Simulation summary

r2SCAN+rVV10 run on Fr5Br4F (space group I4) finished: energy of formation = -2.1 eV/atom
r2SCAN+rVV10 run on C8H8Cl2CuNO2 (space group P-1) finished: energy of formation = -0.4 eV/atom
DFT-r2SCAN run on Cs₃LaSb₂O₆ (space group P3̄m1, #164) finished: energy of formation = -2.1 eV/atom
DFT-r2SCAN run on La₄Pd (space group I4/m, #87) finished: energy of formation = -0.3 eV/atom
r2SCAN+U+rVV10 run on TlTiSnCl₆ (space group C2/c, #15) finished: energy of formation = -1.5 eV/atom
r2SCAN+U+rVV10 run on C₆H₄CuN₂O₁₀ (space group C2/c, #15) finished: energy of formation = -0.6 eV/atom
DFT-r2SCAN run on Na₂SrCdF₆ (space group P2₁/c, #14) finished: energy of formation = -3.1 eV/atom
DFT-r2SCAN run on Sc₂IrAgC (space group P4/mmm, #123) finished: energy of formation = -0.6 eV/atom
r2SCAN+rVV10 run on Y3ScC2 (space group C2/m) finished: energy of formation = -0.4 eV/atom
r2SCAN+rVV10 run on C₂₆H₂₀B₂Br₂N₄O₄ (space group P1̄, #2) finished: energy of formation = -0.2 eV/atom
DFT-r2SCAN run on ScHf₃Cu₂ (space group P4mm, #99) finished: energy of formation = -0.1 eV/atom
r2SCAN+rVV10 run on C14H11CdClN4S (space group P-1) finished: energy of formation = -0.1 eV/atom
DFT-r2SCAN run on CeLuSe₂ (space group R3̄m, #166) finished: energy of formation = -2.0 eV/atom
DFT-r2SCAN run on Pd₃CuIn₂ (space group P4/mmm, #123) finished: energy of formation = -0.4 eV/atom
DFT-r2SCAN run on Mn₂AuC (space group R3̄m, #166) finished: energy of formation = -0.1 eV/atom
DFT-r2SCAN run on ScVFe (space group Imma) finished: energy of formation = -0.1 eV/atom
DFT-r2SCAN run on V₃Ir₂Pt (space group P4/mmm, #123) finished: energy of formation = -0.6 eV/atom
r2SCAN+rVV10 run on Bi3Se4 (space group C2/m) finished: energy of formation = -0.3 eV/atom; vs experimental value: Bi3Se4 (R-3m): formation enthalpy = -204.5 kJ/mol (powder, 298 K, EMF of concentration cells)
r2SCAN+rVV10 run on ordered TlIn₁.₅Ga₀.₅I₃ (space group C2/m, #12) finished: energy of formation = -0.5 eV/atom
DFT-r2SCAN run on V4CuAlC2 (space group P-6m2) finished: energy of formation = -0.4 eV/atom
DFT-r2SCAN run on Hf2Pd4ZnAl (space group P-3m1) finished: energy of formation = -0.7 eV/atom
r2SCAN+rVV10 run on LiAgPbI₄ (space group Imma, #74) finished: energy of formation = -0.8 eV/atom
DFT-r2SCAN run on BaRh3As2 (space group C2/m) finished: energy of formation = -0.7 eV/atom
DFT-r2SCAN run on Ni₂FeGe (space group P4/mmm, #123) finished: energy of formation = -0.1 eV/atom; vs experimental value: Ni2FeGe (alloy, Pm-3m): formation enthalpy = -103.2 kJ/mol (high-temperature direct reaction calorimetry)
r2SCAN+U+rVV10 run on C4H12Cu3Mo2N2O10 (space group P-1) finished: energy of formation = -0.8 eV/atom
DFT-r2SCAN run on UWB₄ (space group Pbam, #55) finished: energy of formation = -0.5 eV/atom
r2SCAN+U+rVV10 run on CrBr₂ (chromium(II) bromide) (space group C2/m, #12) finished: energy of formation = -1.0 eV/atom; vs experimental value: formation enthalpy = -72.2 kcal/mol (monoclinic, 298 K)
DFT-r2SCAN run on GeSiON2 (space group Cm) finished: energy of formation = -1.2 eV/atom
r2SCAN+rVV10 run on TaMoS₄ (space group Cmm2, #35) finished: energy of formation = -1.1 eV/atom
r2SCAN+rVV10 run on Cs₂Li₂CdCl₆ (space group C2/m, #12) finished: energy of formation = -2.0 eV/atom
DFT-r2SCAN run on HfTaNb₂ (space group P4/mmm, #123) finished: energy of formation = 0.1 eV/atom
r2SCAN+U run on BiFe₆O₂(PO₄)₆ (space group Pm, #6) finished: energy of formation = -2.1 eV/atom